DFT results

When Cs<sub>2</sub>LiPdCl<sub>6</sub> (P4/mmm) is calculated with r²SCAN+rVV10, the formation energy from the elements is -1.70 eV/atom.

When K<sub>2</sub>CuRhCl<sub>6</sub> (Fm-3m) (non-spin-polarized) is calculated with HSEsol, the calculated min. direct gap is 2.03 eV and the ρ<sub>calc</sub> is 3.44 g/cc.

When TaVB<sub>2</sub> (Amm2) is calculated with PBE, the V/N is 10.3 A^3/atom.

We ran r2SCAN on Sr<sub>3</sub>MoO<sub>6</sub> (R-3) and found that its V/N is 15.9 A^3/atom.

When Y<sub>2</sub>Pt<sub>2</sub>Sn (P4/mbm) is calculated with PBE, the ρ<sub>calc</sub> is 10.23 g/cc, the E<sub>coh</sub> is 5.65 eV/atom and the total DOS at the Fermi energy is 0.46 per eV per atom.

When Gd2O2Br (I4/mmm) is calculated with r²SCAN+rVV10, the net magnetic moment μ is 0.00 Bohr magnetons per atom.

We ran r²SCANh on chalcopyrite copper aluminum disulfide and found that its calculated VBM–CBM gap is 3.01 eV. Experiment gives it a band gap of 3.5 eV (optical absorption and thermoreflectance).

We ran G0W0 with the Bethe-Salpeter equation (from r²SCAN) on RbAcS<sub>2</sub> (R-3m) and found that its G0W0-BSE energy of the first direct exciton is 4.15 eV and its calculated electron–hole binding energy counted in the optical gap E<sub>opt</sub> is 0.48 eV.

We ran r2SCAN on NbOCl<sub>2</sub> (niobium oxide dichloride) (C2/c) and found that its ρ<sub>calc</sub> is 3.49 g/cc, its ΔE vs. competing phases is -38 meV per atom and its E<sub>coh</sub> is 5.04 eV/atom.

We ran PBEsol on CeAcF6 (P21/m) and found that its ρ<sub>calc</sub> is 6.88 g/cc.

When MgMn(BO<sub>3</sub>)<sub>2</sub> (R-3) is calculated with r²SCAN+U, the shear modulus G is 102 GPa and the E is 253 GPa.

We ran HSE06 under pressure (with r²SCAN's cells and pressures) on BaSr<sub>3</sub>SiI<sub>4</sub> (C2/m) and found that its change in the lowest direct HSE06 energy gap per unit volumetric strain is 3.05 eV.